Computed values

We ran G₀W₀@r2SCAN (with r2SCAN's spin-orbit coupling added) on K$_4$Ta$_2$Se$_9$ (P$\bar{1}$) and found that its calculated min. direct gap (G0W0, incl. SOC) is 2.91 eV and its smallest vertical gap minus band gap by single-shot GW including spin-orbit effects is 0.04 eV.
We ran r2SCAN+rVV10 on Cs6ZnAs2Te (R-3m) and found that its net magnetic moment μ is 0.0 μ_B/atom.
When a BaCO$_3$(11$\bar{2}$0) slab (R3m) is calculated with r2SCAN+rVV10, the valence band maximum below the vacuum level is 5.5 eV.
When beta-eucryptite (LiAlSiO$_4$) (P6$_4$22) is calculated with HSE06, the calculated lowest direct bandgap is 6.60 eV.
When a CaThSi$_2$(1 1 $\bar{1}$) slab (C2/c) is calculated with r²SCAN, the E$_{surf}$ is 1.0 J/m².
When TaVC$_2$ (R$\bar{3}$m) is calculated with PBEsol, the K$_0$ is 328 GPa.
In experiments on AuAl (monoclinic B31, P21/m), the density is 10.7 g/cm³. We ran r²SCAN on AuAl (Pnma) and found that its theoretical density is 10.77 g/cm3, its energy above the convex hull of competing phases is 4 meV atom⁻¹, its atomization energy per atom is 3.91 eV/atom and its density of states at the Fermi level is 0.22 per eV per atom.
We ran r2SCAN+D4 on Bi$_2$Ge$_3$Se$_6$ (C2/m) and found that its theoretical density is 6.31 g/cm3 and its energy above the convex hull of competing phases is 50 meV atom⁻¹.
We ran r2SCANh on Sr$_8$CrSn$_7$O$_{24}$ (P$\bar{1}$) and found that its theoretical density is 6.35 g/cm3 and its energy above the convex hull of competing phases is 17 meV atom⁻¹.
When anti-bixbyite Zn$_3$N$_2$ is calculated with r2SCAN, with faces that a learned potential relaxed and DFT didn't, the E$_f$ (5 nm NP, from slabs relaxed by MLIP, not DFT) is 0.074 eV/atom.
When Br$_{6}$ThTl$_{2}$ (C2/c) is calculated with HSEsol, the calculated lowest direct bandgap is 4.02 eV, the calculated E$_g$ (with SOC) is 3.82 eV, the theoretical density is 6.54 g/cm3 and the energy above the convex hull of competing phases is -24 meV atom⁻¹.
When a Zn$_5$Ga$_{16}$Sn$_3$Sb$_{24}$(1 0 0) slab (P2) is calculated with r²SCAN, the E$_{surf}$ is 0.6 J/m².
We ran r²SCAN on Ag$_4$GaTa$_3$O$_{12}$ (R$\bar{3}$) and found that its elastic shear modulus is 83 GPa and its Young's modulus E is 219 GPa.
We ran r²SCAN on a neutral $\mathrm{V_{N}}$ center in MgZrN$_2$ (R3m) (N-rich limit) and found that its E$_{form}$ is 3.0 eV.
As measured, Na2O (Fm-3m) has a density of 2.39 g/cm³ (fluorite, X-ray) and a cohesive energy of 210 kcal/mol (298 K). We ran r²SCAN on antifluorite Na$_2$O and found that its theoretical density is 2.48 g/cm3, its energy above the convex hull of competing phases is -383 meV atom⁻¹ and its atomization energy per atom is 3.02 eV/atom.
In experiments on SiO2 (P3221), the volume is 12.56 Å³/atom (diffraction). When SiO$_2$ (C2/m) is calculated with r2SCAN+rVV10, the mean atomic volume is 15 Å3/atom.
In experiments on GeO2 (phase not stated), the cohesive energy is 5.01 eV per atom (heats of formation). In experiments on GeO2 (rutile, P42/mnm), the density is 6.28 g/cm³ (298 K). When GeO$_2$ (I4/m) is calculated with r²SCAN, the theoretical density is 5.68 g/cm3, the energy above the convex hull of competing phases is 46 meV atom⁻¹ and the atomization energy per atom is 4.96 eV/atom.
We ran r²SCAN on Dy$_2$NiSi$_6$ (Cmce) and found that its K$_0$ is 116 GPa.
When SrNiGa$_2$Ge (I4mm) is calculated with r²SCAN, the K$_0$ is 77 GPa.
We ran r²SCAN on Ba$_{21}$OSe$_6$S$_8$F$_{12}$ (P$\bar{3}$1m) and found that its K$_0$ is 47 GPa.
We ran PBEsol on Li$_6$Sr$_2$HgO$_6$ (R$\bar{3}$) and found that its elastic shear modulus is 46 GPa and its Young's modulus E is 115 GPa.
We ran r2SCAN+rVV10 on the (010) surface of InGaS2 (Pmn21) and found that its E$_{surf}$ is 0.6 J/m².
When the (001) surface of ZnRhF7 (Imma) is calculated with HSE06, as a correction to r2SCAN, the ionisation energy calculated with HSE06 is 11.27 eV and the HSE06 electron affinity is 9.25 eV.
We ran r2SCAN+rVV10 on PtInTe (R$\bar{3}$m) and found that its theoretical density is 9.91 g/cm3, its energy above the convex hull of competing phases is 112 meV atom⁻¹, its atomization energy per atom is 4.19 eV/atom and its density of states at the Fermi level is 0.34 per eV per atom.